Simulation summary

Formula, Space group, Case, Method, Remark, Result, measured
In2SbAs, #8, "(010) surface plane, t_film = 20.1 Å", GGA-PBEsol, -, ⟨dNN⟩ 2.678 Å; z_max − z_min of the slab's atomic positions 18.73 Å; shortest interatomic contact 2.614 Å, -
PtNiGe2, #31, "(100) surface plane, t_film = 3.6 Å", GGA-PBEsol, -, workfunction 4.96 eV, -
scheelite ZrGeO4, -, "(001) surface plane, t_film = 5.3 Å", HSE06@PBE, -, calculated minimum vertical band gap 5.812 eV, -
GaAlO3, #155, -, GGA-PBEsol, -, cell parameter a 4.891 Å; lattice constant c 13.23 Å; calculated density 5.262 g/cm^3; ⟨dNN⟩ 1.896 Å; average nearest-neighbor distance around Al (CN = 6) 1.927 Å, -
NbCoTe2, -, "Ni substituting for Co in a sheet, 1 in 8", revPBE, -, workfunction 4.29 eV, -
monoclinic ZrO2, #14, "neutral missing oxygen atom (v_O) (3-fold site), zirconium-rich, 24 atoms/cell", GGA-PBE, doubtful: it includes the strain energy of another functional's geometry, defect formation energy 0.89 eV, -
rhombohedral CrCl3, -, -, rev-vdW-DF2, -, average electron effective mass 2.68 m_e, -
TaMoCN, P3m1, "(11-20) surface, 4.4 Å film", r2SCAN meta-GGA, -, workfunction 4.03 eV, -
wurtzite CdTe, P63mc, "(11-20) surface, 11.7 Å film", r2SCAN meta-GGA, -, conduction band minimum below the vacuum level 3.70 eV, "CdTe (cubic, F-43m): electron affinity = 4.28 eV"
Ca4In4SbAs3, #160, "neutral missing calcium atom (v_Ca) (site 2 of 2), relative to the pure elements, supercell of 24 atoms", GGA-PBEsol, -, defect formation energy 2.84 eV, -
Mg2TiSnO6, #146, -, rigid-ion Morse (force field), -, polycrystalline transverse sound velocity 3.963 km/s; θD from the mean sound velocity 592.2 K, -
WMo2, #69, -, GGA-PBE, -, electronic density of states near the Fermi level (within about 0.2 eV) 0.572 states/eV per atom; average vF 7.462 10⁵ m/s, -
BaSrCuO2Br, #160, "(11-20) surface plane, t_film = 8.2 Å", DFT-LDA, -, ⟨dNN⟩ 2.175 Å; z_max − z_min of the slab's atomic positions 6.375 Å; shortest interatomic contact 1.759 Å, -
InTe, Fm-3m, -, GGA-PBE, -, cell volume per atom 30.9 A^3/atom, volume = 29.22 Å³/atom (diffraction)
MnFeCo2, #99, "(110) surface plane, t_film = 3.4 Å", MEAM (force field), -, surface energy 1.90 J/m2, -
SnSTe, -, 2D sheet, r2SCAN+D3(BJ), -, calculated Eg 0.00 eV, -
HfS2, -, "neutral missing sulfur atom (v_S) in a sheet, supercell of 36 atoms", GGA-PBE, -, workfunction 4.89 eV, -
CsCl-type CsI, -, -, GGA-PBE, -, cell parameter a 4.670 Å; calculated density 4.235 g/cm^3; ⟨dNN⟩ 4.045 Å; average nearest-neighbor distance around I (CN = 8) 4.045 Å, "a = 4.562 Å (CsCl structure, x-ray diffraction), density = 4.51 g/cm³ (CsCl type)"
wurtzite InP, P63mc, "(11-20) surface, 8.3 Å film", HSE06@PBE, -, ionization potential (IP) 5.77 eV, InP (F-43m): ionisation energy = 5.75 eV
GeSi3, #156, "substitutional phosphorus impurity at the silicon site (P_Si) (site 6 of 9), P doping level: 2.78%", GGA-PBEsol, -, cell parameter a 3.867 Å; lattice constant c 19.05 Å; average nearest-neighbor distance at the 4-coordinate dopant site 2.354 Å; lattice volume change on a per-atom basis -0.317 %, -
KNaSe, #62, "(001) surface plane, t_film = 8.8 Å", HSE06@PBE, -, calculated minimum vertical band gap 2.571 eV, -
Ta2NbCo8Al, #12, -, GGA-PBEsol, -, cell volume per atom 11.9 A^3/atom, -
W5Ge3, #193, "neutral tungsten-on-germanium antisite (W_Ge), supercell of 32 atoms", GGA-PBE, -, electronic density of states near the Fermi level (within about 0.4 eV) 0.634 states/eV per atom, -
ZnPb, P4/mmm, -, GGA-PBEsol, "doubtful: the k-mesh, or the interpolation on it, may be too coarse", electronic density of states near the Fermi level (within about 0.4 eV) 0.436 states/eV per atom, -